Task: estimate the r2SCAN result for ordered TiTa₀.₅Nb₀.₅Co₆ [P4/mmm, tetragonal] (ε_[100] = -1.6%, uniaxial).
Answer: lattice parameter c 3.591 Å, theoretical density 9.857 g/cm³, mean nearest-neighbour distance 2.496 Å, minimum first-shell coordination distance d_min of Co 2.483 Å, longest Co–neighbour distance in the first coordination sphere 2.553 Å and mean lateral strain ε_lat 0.553 %

Q: What does PBEsol give for Cd2HgZn2Te5 [I-4m2] (remark: doubtful)?
A: The lattice parameter c is 31.76 Å.

Task: estimate the r2SCAN result for MoCo₄Al₅ [P4/mmm, tetragonal] (-2% (100) biaxial strain).
Answer: lattice parameter c 14.80 Å, theoretical density 6.584 g/cm³, mean nearest-neighbour distance 2.452 Å, minimum first-shell coordination distance d_min of Mo 2.733 Å, longest Mo–neighbour distance in the first coordination sphere 2.879 Å and relative change in the (100) interplanar spacing 2.183 %

As measured, C20H20F6O4PS12 (P-1) has a = 5.781, b = 9.22, c = 15.784 Å (single crystal, 293 K, single-crystal X-ray diffraction, on the paper's own axes).
Q: What does r2SCAN+D3(BJ) give for C₂₀H₂₀F₆O₄PS₁₂ [P1̄, triclinic] (external pressure of 0.5 GPa) (remark: doubtful: two programs disagree under rVV10)?
A: The lattice parameter c is 15.85 Å.

As measured, unstrained TiAuAl (InNi2 type, P63/mmc) has a = 4.407, c = 5.829 Å (annealed at 500 C, quenched, X-ray powder diffraction).
Q: What does r2SCAN give for TiAuAl [P63/mmc] (+1.5% biaxial strain in the (10-10) plane)?
A: The lattice parameter c is 5.840 Å, the theoretical density is 9.108 g/cm³, the mean nearest-neighbour distance is 2.659 Å, the minimum first-shell coordination distance d_min of Al is 2.537 Å, the longest Al–neighbour distance in the first coordination sphere is 2.959 Å and the relative change in the (101̄0) interplanar spacing is -1.114 %.

Q: What does r2SCAN+D3(BJ) give for Ti2ZrS2Se4 [P3m1] (remark: doubtful)?
A: The lattice parameter c is 19.35 Å.

Experiment gives unstrained CdGeAs2 (I-42d) a = 5.943, c = 11.216 Å (298 K, X-ray diffraction) and a density of 5.6 g/cm³ (crystalline state).
Q: What does r2SCAN give for chalcopyrite CdGeAs2 [I-42d] (-1.2% biaxial strain in the (100) plane)?
A: The lattice parameter c is 11.17 Å, the theoretical density is 5.560 g/cm³, the mean nearest-neighbour distance is 2.487 Å, the minimum first-shell coordination distance d_min of Cd is 2.641 Å, the longest Cd–neighbour distance in the first coordination sphere is 2.642 Å and the relative change in the (100) interplanar spacing is 1.232 %.

Task: estimate the r2SCAN result for Ca₂Au₅Al₂ [P4/mmm, tetragonal] (-0.5% (100) biaxial strain).
Answer: lattice parameter c 8.583 Å, theoretical density 10.21 g/cm³, mean nearest-neighbour distance 2.709 Å, minimum first-shell coordination distance d_min of Au 2.516 Å, longest Au–neighbour distance in the first coordination sphere 3.257 Å and relative change in the (100) interplanar spacing 0.526 %